Simulation summary

CoCu$_{3}$Al$_{6}$ (P$\bar{3}$m1) by r²SCAN -> shear modulus G 89 GPa, modulus of elasticity in tension 217 GPa
CsCuO$_{2}$ (R$\bar{3}$) by r²SCAN+U -> crystal density 4.68 g cm⁻³, formation energy ΔE$_{cp}$ relative to the most competing phases 198 meV per atom
KMn$_{2}$FeO$_{6}$ (P$\bar{3}$1m) by r²SCAN+U -> crystal density 3.55 g cm⁻³, formation energy ΔE$_{cp}$ relative to the most competing phases 19 meV per atom
TaNb$_{2}$Sn (P4/mmm) by r²SCAN -> magnetization M 0.00 μ_B/atom
TiAl$_{9}$ (Cmmm), spin-orbit: if heavy by r²SCAN with the coupling to phonons -> Sommerfeld coefficient γ (r2SCAN, SOC-corrected where applicable) 13.10 mJ/(mol K²)
HfSe$_{2}$S (P2$_{1}$/m) by vdW-DF-cx -> cell volume per atom 21.6 Å³/atom
Sc$_{3}$Rh$_{4}$Sb$_{3}$ (Imm2) by HSE -> theoretical band-gap energy 0.00 eV
HfIr$_{6}$InB (P4/mmm) by r²SCAN, with independent particles -> 193 nm k value of the film 2.05, film refractive index at 193 nm 1.93, thickness for OD 3 at 193 nm 52 nm
HBO2 (P21), (001) surface by r²SCAN -> γ$_{surf}$ 0.21 J/m2
Hg$_{2}$GeSe$_{4}$(101) surface (Fddd) by r²SCAN+rVV10 -> IP 5.61 eV
ScWN3 (R3c) by DD-RSH-CAM with spin-orbit coupling -> theoretical band-gap energy 2.28 eV
La$_{3}$BiThO$_{4}$Te (P4mm), temperature: 300 by Boltzmann equation in PET-MAD, on a structure that the potential relaxed and DFT didn't -> coherence (tunnelling) conductivity normalised to total κ$_{L}$ at 300 K (BTE, MLIP force constants) 1.91 %, four-phonon scattering fraction for heat-carrying phonons at 300 K (BTE, MLIP) 11.0 %, phonon mean free path at which the normalized cumulative κ$_{L}$ reaches 0.5 (BTE with an MLFF, T = 300 K) 27.7 nm, MLIP lattice thermal conductivity in the a direction at 300 K from the phonon BTE 9.15 W m-1 K-1, MLIP-based phonon thermal conductivity in the b direction at 300 K from Boltzmann transport theory 9.15 W m-1 K-1, κ$_{ph}$ ∥ c (300 K, BTE, ML potential) 1.98 W m-1 K-1
CuHg$_{2}$InTe$_{4}$ (I$\bar{4}$2m) by HSE -> theoretical band-gap energy 0.48 eV
HfTaO$_{3}$N (Amm2) by r²SCAN -> crystal density 9.56 g cm⁻³, formation energy ΔE$_{cp}$ relative to the most competing phases 108 meV per atom, cohesion energy 7.49 eV/atom
Ta2WSb (P42/mmc) by r²SCAN+rVV10 -> crystal density 15.84 g cm⁻³, formation energy ΔE$_{cp}$ relative to the most competing phases 176 meV per atom, cohesion energy 6.97 eV/atom, N(E$_{F}$) 0.45 per eV per atom
MgAl$_{2}$SiAs$_{4}$ (I$\bar{4}$2m), temperature: 300 by r²SCAN -> maximum directional lattice thermal conductivity at 300 K from the Boltzmann transport equation with r2SCAN 37.38 W m-1 K-1, κ$_{L}$ (avg., isotopically pure, 300 K, r2SCAN-BTE) 37.12 W m-1 K-1, four-phonon contribution to the total scattering rate of heat-carrying phonons at 300 K (BTE, r2SCAN) 11.1 %, phonon mean free path at 50% cumulative lattice thermal conductivity at 300 K (BTE, r2SCAN) 353.7 nm, BTE-calculated LTC along the a axis at 300 K using r2SCAN 36.58 W m-1 K-1, lattice contribution to the thermal conductivity along b at 300 K (Boltzmann transport, r2SCAN meta-GGA) 36.58 W m-1 K-1
TlCuCd$_{2}$Sb$_{2}$Se$_{4}$S$_{2}$ (I$\bar{4}$) by r²SCAN -> magnetization M 0.00 μ_B/atom
CoSc$_{3}$O$_{6}$ (R$\bar{3}$) by HSE -> theoretical smallest direct gap 4.55 eV
Rb2AgVSe4 (P42/nnm) by r²SCAN+rVV10 -> cell volume per atom 28.6 Å³/atom [lab value: Rb2AgVSe4 (Fddd): volume = 30.71 Å³/atom (diffraction)]
CsZn2Bi2 (I4/mmm), (103) surface by r²SCAN -> γ$_{surf}$ 0.27 J/m2
BiIn$_{7}$Sb$_{2}$Te$_{6}$ (C2) by r²SCAN -> cell volume per atom 36.5 Å³/atom
WRuSi(012) surface (Pnma) by r²SCAN -> workfunction 4.58 eV
ordered Ga$_{0.5}$Al$_{0.5}$N (P3m1) by r²SCAN+rVV10 -> formation enthalpy -1.19 eV/atom
CaNi$_{2}$O$_{4}$ (P2/c) by r²SCAN -> cell volume per atom 11.2 Å³/atom
ZnIn$_{3}$SnP$_{5}$ (C222), temperature: 300 by Boltzmann equation in PET-MAD, on a structure that the potential relaxed and DFT didn't -> phonon mean free path at which the normalized cumulative κ$_{L}$ reaches 0.5 (BTE with an MLFF, T = 300 K) 347.6 nm, MLIP lattice thermal conductivity in the a direction at 300 K from the phonon BTE 25.88 W m-1 K-1, MLIP-based phonon thermal conductivity in the b direction at 300 K from Boltzmann transport theory 31.05 W m-1 K-1, κ$_{ph}$ ∥ c (300 K, BTE, ML potential) 30.47 W m-1 K-1
ZrRuSe (F-43m) by G0W0 from r²SCAN, with spin-orbit coupling where it matters, at 300 K -> G0W0 electron density-of-states effective mass 0.16 mₑ
Si$_{2}$C (P4$_{3}$2$_{1}$2) by r²SCANh -> theoretical smallest direct gap 2.52 eV, crystal density 3.03 g cm⁻³, formation energy ΔE$_{cp}$ relative to the most competing phases 478 meV per atom
Cs$_{3}$BaZrSbTe$_{3}$ (P2$_{1}$/c) by r²SCAN -> formation enthalpy -1.23 eV/atom
MnAl$_{3}$Si$_{2}$As$_{3}$Se (R3m), wavelength: 248 by HSE06 with independent particles, at long wavelengths -> static refractive index (HSE06, independent-particle approximation) 2.84, long-wavelength birefringence in the independent-particle approximation with HSE06 bands 0.050
NiAlSi (P4/nmm) by r²SCAN -> minimum plasma frequency over polarization directions 6.03 eV, second-highest principal plasma energy divided by the highest 1, fraction of incident solar radiation absorbed by a flat surface 35 %, light transmittance τ$_{v}$ of a layer of thickness 10 nm under daylight illumination 53 %, localized surface plasmon resonance quality factor −ε$_{1}$/ε$_{2}$ at 800 nm 2.50, spectral reflectance at 800 nm 83 %
Bi$_{4}$GeO$_{7}$Te (Pmc2$_{1}$) by Meep, on r²SCAN with the gap of HSE06 -> wire-grid extinction ratio (ER) at λ = 248 nm 36.7 dB, transmission of the wire grid at 248 nm 43 %
Li$_{2}$ZrBi$_{2}$ (P$\bar{3}$m1) by r²SCAN -> formation enthalpy -0.50 eV/atom